GGA-PBEsol predicts that Cs3Sb [P63/mmc] has a volume of 49.0 Å³ per atom.
GFN1-xTB (tight binding) gives monoclinic SiGe [C2/c, monoclinic] a volume of 23.1 Å³ per atom.
GGA-PBEsol predicts that RhCoAl2 [P4/mmm] has a volume of 12.3 Å³ per atom.
PET-OMat-S+D3(BJ) (machine-learned potential) gives trigonal GaAlN2 [P3m1, trigonal] (+0.5% uniaxial strain along [1-100]) a volume of 11.0 Å³ per atom.
SevenNet-l3i5 (machine-learned potential) gives tetragonal PbSnO2S [P4/mmm, tetragonal] a volume of 17.4 Å³ per atom.
GGA-PBE gives orthorhombic RuRh2Al3 [Cmmm, orthorhombic] a volume of 13.5 Å³ per atom.
PET-MAD-S 1.6 (machine-learned potential) predicts that tetragonal HfZr2NbO8 [P-4m2, tetragonal] (at 4 GPa) has a volume of 10.8 Å³ per atom.
MACE-MPA-0 (machine-learned potential) predicts that orthorhombic PtNiAl2 [Pmn21, orthorhombic] has a volume of 14.1 Å³ per atom.
SevenNet-l3i5 (machine-learned potential) gives rhombohedral TiIrO3 [R3c, rhombohedral] a volume of 10.8 Å³ per atom.
GGA-PBE predicts that orthorhombic GeHf2O6 [C222, orthorhombic] has a volume of 22.2 Å³ per atom.
PET-OMat-S (machine-learned potential) predicts that orthorhombic InGa2AlSb4 [Pmm2, orthorhombic] has a volume of 31.6 Å³ per atom.
Measurements on unstrained InNbO4 (P2/c) find a volume of 11.96 Å³/atom (diffraction). CHGNet 0.3.0 (machine-learned potential) predicts that orthorhombic indium orthoniobate [Cmmm, orthorhombic] (-1% biaxial strain in the (001) plane) has a volume of 12.7 Å³ per atom.
Experimentally, unstrained Ti (P63/mmc) has a volume of 17.66 Å³/atom (diffraction). GGA-PBE predicts that alpha-titanium [P63/mmc, hexagonal] (+0.8% biaxial strain in the (0001) plane) has a volume of 17.6 Å³ per atom.
r2SCAN+D3(BJ) gives orthorhombic Ga5NP3As [Imm2, orthorhombic] a volume of 18.4 Å³ per atom.
In the lab, unstrained LaH2 (Fm-3m) shows a volume of 15.00 Å³/atom (diffraction). PET-OMAD-S (machine-learned potential) gives fluorite-type lanthanum dihydride (-0.75% uniaxial strain along [001]) a volume of 14.6 Å³ per atom.
GGA-PBE gives orthorhombic CuGe2N3 [Cmc21, orthorhombic] (-2.4% biaxial strain in the (001) plane) a volume of 11.3 Å³ per atom.